Calculated properties

When germanium on the gallium site in BaZn3Ga4 (space group P4/mmm) (sublattice concentration 1/16) is calculated with r2SCAN, the lattice constant a is 4.455 Å, the lattice constant c is 8.146 Å, the mean distance from the doped site to its 5 nearest neighbours is 2.651 Å and the change in volume per atom is 0.053 %. We ran r2SCAN on CaAg2 (space group C2/c) and found that its lattice constant a is 8.612 Å, its lattice constant b is 8.176 Å, its lattice constant c is 4.666 Å, its density is 6.134 g/cm³, its mean distance to the nearest neighbour is 2.904 Å and its mean distance from Ca to its 16 nearest neighbours is 3.449 Å. We ran r2SCAN on palladium on the platinum site (site 2 of 5) in Pt12GaSn3 (space group P4/mmm) (sublattice concentration 1/24) and found that its lattice constant a is 4.000 Å, its lattice constant c is 15.95 Å, its mean distance from the doped site to its 12 nearest neighbours is 2.839 Å and its change in volume per atom is -0.099 %. We ran r2SCAN on Ag12Ga3Sn (space group P4/mmm) and found that its lattice constant a is 4.138 Å and its lattice constant c is 16.29 Å. We ran rVV10 on WMo2VS8 (space group P3m1) and found that its lattice constant a is 3.214 Å and its lattice constant c is 24.66 Å. When Cu substituting for Pd (site 3 of 4) in Pd9NiIn2 (space group P4/mmm) (1 in 18) is calculated with PBEsol, the lattice constant a is 3.952 Å, the lattice constant c is 11.41 Å, the mean distance from the doped site to its 12 nearest neighbours is 2.759 Å and the change in volume per atom is -0.694 %. We ran r2SCAN on Rb4MnBr6 (space group R-3c) and found that its lattice constant a is 13.01 Å and its lattice constant c is 16.31 Å. When Zn substituting for Al (site 4 of 5) in La2AgAl7 (space group P4mm) (1 in 28) is calculated with r2SCAN, the lattice constant a is 4.350 Å, the lattice constant c is 11.12 Å, the mean distance from the doped site to its 4 nearest neighbours is 2.607 Å and the change in volume per atom is -0.343 %. We ran r2SCAN on silicon on the phosphorus site (site 4 of 4) in ordered In0.4Ga0.6P0.8Sb0.2 (space group Cm) (sublattice concentration 1/12) and found that its lattice constant a is 7.048 Å, its lattice constant b is 4.072 Å, its lattice constant c is 16.99 Å, its mean distance from the doped site to its 4 nearest neighbours is 2.466 Å and its change in volume per atom is 0.093 %. When cadmium on the indium site in LaPd3In2 (space group P63/mmc) (6.25% Cd substitution) is calculated with r2SCAN, the lattice constant a is 4.640 Å, the lattice constant c is 13.24 Å, the mean distance from the doped site to its 7 nearest neighbours is 2.825 Å and the change in volume per atom is -0.094 %. When Sm3SbO3 (space group C2/m) is calculated with PBEsol, the lattice constant a is 13.68 Å, the lattice constant b is 3.808 Å, the lattice constant c is 12.10 Å, the density is 7.509 g/cm³, the mean distance to the nearest neighbour is 2.402 Å and the β of the conventional cell is 119.4 °. Experimentally, it has a = 13.332, b = 3.95, c = 11.919 Å (293 K, X-ray diffraction, on the paper's own axes). We ran PBEsol on barium on the rubidium site in RbK2Bi (space group Fm-3m) (sublattice concentration 1/8) and found that its lattice constant a is 8.691 Å, its mean distance from the doped site to its 8 nearest neighbours is 3.704 Å and its change in volume per atom is 2.551 %.